DFT (LDA) gives cinnabar-type HgSe (P3₂21) (remark: without LO-TO splitting) a highest optical phonon frequency at Γ of 210 cm⁻¹. Experimentally, HgSe (F-43m) has a highest zone-centre phonon of 133 cm⁻¹ (90 K, Raman scattering).
PET-OMAD-S (machine-learned potential) gives sodium bismuth selenide (Na₃BiSe₄) (Cmmm) (remark: without LO-TO splitting) a highest optical phonon frequency at Γ of 199 cm⁻¹.
DFT-HSE06 gives manganese aluminum silicide (Mn₂Al₂Si) (P3̄m1) (remark: doubtful; without LO-TO splitting) a highest optical phonon frequency at Γ of 351 cm⁻¹.
PET-MAD-S 1.6 (machine-learned potential) gives intermetallic Ba₂GaSn₂ (Cmc2₁) (remark: without LO-TO splitting) a highest optical phonon frequency at Γ of 164 cm⁻¹.
DFT-r2SCAN predicts that potassium zinc cobalt hydride (KZnCoH₆) (P312) (remark: without LO-TO splitting) has a highest optical phonon frequency at Γ of 1887 cm⁻¹.
DFT-PBEsol gives Cs₃RbOCl₂ (Immm) (remark: without LO-TO splitting) a highest optical phonon frequency at Γ of 213 cm⁻¹.
MACE-MPA-0 (machine-learned potential) predicts that strontium ruthenium sulfide (SrRuS₃) (Pnma) (remark: without LO-TO splitting) has a highest optical phonon frequency at Γ of 334 cm⁻¹.
DFT-HSE06 gives intermetallic YRh₂Zn₃ (P6/mmm) (remark: without LO-TO splitting) a highest optical phonon frequency at Γ of 261 cm⁻¹.
DFT-PBEsol predicts that InGa₃AsSb₃ (Amm2) (remark: without LO-TO splitting) has a highest optical phonon frequency at Γ of 229 cm⁻¹.
DFT-PBEsol predicts that magnesium cadmium tin sulfide (MgCd₂Sn₂S₅) (R3̄m) (remark: without LO-TO splitting) has a highest optical phonon frequency at Γ of 295 cm⁻¹.
SG4 gives potassium vanadium selenide (KVSe₂) (P6₃/mmc) (remark: without LO-TO splitting) a highest optical phonon frequency at Γ of 358 cm⁻¹.
SevenNet-0 (machine-learned potential) predicts that cesium iron fluoride (CsFeF₆) (R3̄m) (remark: without LO-TO splitting) has a highest optical phonon frequency at Γ of 526 cm⁻¹.